Formula & Space group & System & Method & Remark & Atomic volume [Å^3/atom] & experiment \\
\hline
tetragonal CaLaZn & #107 & - & SevenNet-l3i5 (machine-learned potential) & - & 31 & - \\
K2PdH6 & Fm-3m & - & DFT (LDA) & - & 14 & - \\
tetragonal LiBGeO$_4$ & #82 & - & DFT-PBEsol & - & 10 & volume = 9.99 Å³/atom (diffraction) \\
CsCP & R3m & - & DFT-r2SCAN & - & 42 & - \\
Rh2PtCuAl4 & C222 & - & HSE12s & - & 14 & - \\
Cd4Zn3S6Se & R3m & - & DFT-r2SCAN & - & 23 & - \\
tetragonal CuAgB$_2$S$_4$ & #82 & +2.4% biaxial strain in the (100) plane & PET-OMat-S+D3(BJ) (machine-learned potential) & - & 15 & - \\
tetragonal AuSbO$_4$ & #82 & - & DFT-r2SCAN & - & 15 & - \\
MgGa2SiN4 & I-42m & - & DFT-PBEsol & - & 11 & - \\
Ni5Al4Si & P4/mmm & - & DFT-r2SCAN & - & 12 & - \\
monoclinic Sn$_6$S$_3$Te$_2$Se & #8 & - & DFT-HSE06 & - & 29 & - \\
trigonal WTa$_3$Se$_4$Te$_4$ & #156 & - & r2SCAN+rVV10 & - & 24 & - \\
trigonal Nb$_3$Ge$_2$Sn & #156 & - & DFT-r2SCAN & - & 22 & - \\
monoclinic KAgCdS$_2$ & #13 & - & AM05 & - & 27 & - \\
tetragonal Hg$_4$CdS$_3$Se$_2$ & #107 & - & DFT-HSE06 & - & 22 & - \\
orthorhombic TiTaRe$_2$ & #47 & - & SevenNet-l3i5 (machine-learned potential) & - & 16 & - \\
orthorhombic LaNi$_4$Ge & #65 & - & DFT-HSE06 & - & 15 & - \\
cubic SrYAl$_4$ & #216 & +0.5% biaxial strain in the (110) plane & HSE12s+SOC & - & 22 & - \\
orthorhombic AlTaW$_4$ & #65 & - & MS-B86bl & - & 16 & - \\
monoclinic Ba$_4$Mg$_2$BiAsSb$_2$ & #6 & - & DFT-r2SCAN & - & 37 & - \\
Zr3Co & Cmcm & - & EAM (force field) & doubtful: it relaxed to a cell whose proportions differ from the given one's by over 8% & 19 & volume = 19.83 Å³/atom (diffraction) \\
tetragonal NiAu$_8$ & #139 & - & PET-OMat-S (machine-learned potential) & - & 17 & - \\
trigonal zinc telluride (ZnTe) & #156 & - & DFT-PBEsol & - & 28 & ZnTe (F-43m): volume = 28.22 Å³/atom (diffraction) \\
tetragonal TaAu$_4$ & #87 & - & HISS & - & 17 & - \\